| crystal | space group | theory | calculated minimum direct energy gap [eV] | observed |
|---|---|---|---|---|
| I-copper tungsten selenide | - | DFT-HSE06 | 2.28 | - |
| SnSiAs₂ | P3m1 | r²SCAN+rVV10 | 0.46 | - |
| sulvanite NbCu₃Te₄ | - | DFT-r2SCAN | 1.57 | - |
| Cu2AuVSe4 | P-42c | DFT-HSE06 | 1.68 | - |
| ScSnS3 | R3 | r²SCAN+rVV10 | 0.68 | - |
| BiCa₆SbN₂ | Fm3̄m | DFT-HSE06 | 1.06 | - |
| In₃BiPb₂S₈ | C2/m | DFT-HSE06 | 1.33 | - |
| AlTiTaO6 | P42nm | DFT-r2SCAN | 2.46 | - |
| Zn₄Cd₃HgMg₄As₈ | C2/c | DFT-HSE06 | 0.83 | - |
| Na2CuSb | Cmcm | DFT-HSE06 | 1.26 | - |
| HfZr7O12S4 | P21 | DFT-HSE06 | 2.05 | - |
| CoSbSe | Pca2₁ | DFT-HSE06 | 1.28 | - |
| NiPbNa₂O₄ | C2/c | DFT-r2SCAN | 0.98 | - |
| In₅As₃P₂ | Imm2 | DFT-HSE06 | 0.78 | In5As3P2 (alloy, F-43m): band gap 0.79 eV (film, 77 K, photoluminescence) |
| altaite (lead(II) telluride) | - | DFT-HSE06 | 1.15 | smallest direct gap 0.32 eV (rocksalt, 300 K, direct) |
| SnNaKSi₃As₆ | P1̄ | DFT-HSE06 | 1.61 | - |